Ni₂GaAlS₅ [Cm] | r2SCAN+rVV10 | largest atomic moment: 1.39 μB | magnetisation: 0.00 T
Na₄CrF₆ [P4/mmm] | r2SCAN+U | largest atomic moment: 2.82 μB | magnetisation: 0.00 T | lead of parallel spins over the best other order: -45 meV per magnetic atom
Mn₂FeGa [P4/mmm] | DFT (r2SCAN) | largest atomic moment: 3.46 μB | magnetisation: 0.00 T | size of the spin polarisation at Fermi level: 0.00 % | lead of parallel spins over the best other order: -21 meV per magnetic atom [measured: Mn2FeGa (tetragonal Heusler (D0_22-type), I4/mmm): saturation moment per atom = 0.1775 μB (5 K, magnetometry)]
Ba7H12 [P-6] | DFT (r2SCAN) (remark: the magnetic order is undecided) | largest atomic moment: 0.05 μB | magnetisation: 0.06 T
CuTiO₂(TeO₃) [Pna2₁] | r2SCAN+rVV10 | largest atomic moment: 0.65 μB | magnetisation: 0.00 T | lead of parallel spins over the best other order: -14 meV per magnetic atom
Mn₄GaGe [P4/nmm] | DFT (r2SCAN) | largest atomic moment: 3.78 μB | magnetisation: 0.00 T | size of the spin polarisation at Fermi level: 0.00 % | lead of parallel spins over the best other order: -97 meV per magnetic atom
YbZnCl5 [C2/m] | DFT (r2SCAN) | largest atomic moment: 0.86 μB | magnetisation: 0.00 T | lead of parallel spins over the best other order: -2.4 meV per magnetic atom
LaCr₂Fe₂Al₈ [Fmmm] | DFT (r2SCAN) | largest atomic moment: 2.96 μB | magnetisation: 0.24 T | size of the spin polarisation at Fermi level: 12 % | lead of parallel spins over the best other order: -170 meV per magnetic atom
MnFeHfN₃ [Pc] | DFT (r2SCAN) | largest atomic moment: 3.50 μB | magnetisation: 0.00 T
PdZrF₈ [P4/mmm] | r2SCAN+rVV10 (remark: the magnetic order is undecided) | largest atomic moment: 1.13 μB | magnetisation: 0.18 T | size of the spin polarisation at Fermi level: 100 % | lead of parallel spins over the best other order: 0.0 meV per magnetic atom
Co₃Au [Pmmn] | DFT (r2SCAN) | largest atomic moment: 2.04 μB | magnetisation: 1.34 T | size of the spin polarisation at Fermi level: 57 % | lead of parallel spins over the best other order: 69 meV per magnetic atom
AlVBO₅ [P2₁/c] | r2SCAN+U | largest atomic moment: 0.74 μB | magnetisation: 0.14 T | lead of parallel spins over the best other order: 2 meV per magnetic atom
Cu₂ZnNiO₅ [Cmmm] | r2SCAN+U | largest atomic moment: 1.57 μB | magnetisation: 0.00 T | size of the spin polarisation at Fermi level: 0.00 % | lead of parallel spins over the best other order: -17 meV per magnetic atom
CuIr₂O₅ [Pc] | DFT (r2SCAN) | largest atomic moment: 0.56 μB | magnetisation: 0.01 T | size of the spin polarisation at Fermi level: 1 % | lead of parallel spins over the best other order: -56 meV per magnetic atom
Co3Ni [Pm-3m] | DFT (r2SCAN) | largest atomic moment: 1.99 μB | magnetisation: 1.71 T | size of the spin polarisation at Fermi level: 67 % | lead of parallel spins over the best other order: 172 meV per magnetic atom
Sr₄O₃ [P4/nmm] | DFT (r2SCAN) | largest atomic moment: 0.07 μB | magnetisation: 0.00 T | size of the spin polarisation at Fermi level: 24 % | lead of parallel spins over the best other order: 8 meV per magnetic atom
Y₂TaTe₅ [P1̄] | r2SCAN+rVV10 (remark: the magnetic order is undecided) | largest atomic moment: 0.38 μB | magnetisation: 0.01 T
Ca2CuO3 [Immm] | DFT (r2SCAN) | largest atomic moment: 0.48 μB | magnetisation: 0.00 T | lead of parallel spins over the best other order: -84 meV per magnetic atom [measured: ordered moment = 0.09 μB (quasi one-dimensional corner-sharing Cu-O chain structure, single crystal, for Cu, zero-field muon spin relaxation)]
CoMnGaCrN₄ [P3m1] | DFT (r2SCAN) | largest atomic moment: 2.81 μB | magnetisation: 0.00 T | lead of parallel spins over the best other order: -54 meV per magnetic atom
HfVO₃ [R3c] | r2SCAN+U | largest atomic moment: 2.16 μB | magnetisation: 0.00 T | lead of parallel spins over the best other order: -37 meV per magnetic atom
Ti₄MnBi₂ [I4/mcm] | DFT (r2SCAN) | largest atomic moment: 2.33 μB | magnetisation: 0.08 T | size of the spin polarisation at Fermi level: 78 % | lead of parallel spins over the best other order: 27 meV per magnetic atom
GdV [Pm3̄m] | DFT (r2SCAN) (remark: the magnetic order is undecided) | largest atomic moment: 7.16 μB | magnetisation: 1.83 T | size of the spin polarisation at Fermi level: 44 % | lead of parallel spins over the best other order: -106 meV per magnetic atom
Co₃MnSe₄ [Cm] | r2SCAN+rVV10 | largest atomic moment: 4.29 μB | magnetisation: 0.14 T
FeSc₂S₄ [Fd3̄m] | DFT (r2SCAN) | largest atomic moment: 3.35 μB | magnetisation: 0.00 T | lead of parallel spins over the best other order: -3 meV per magnetic atom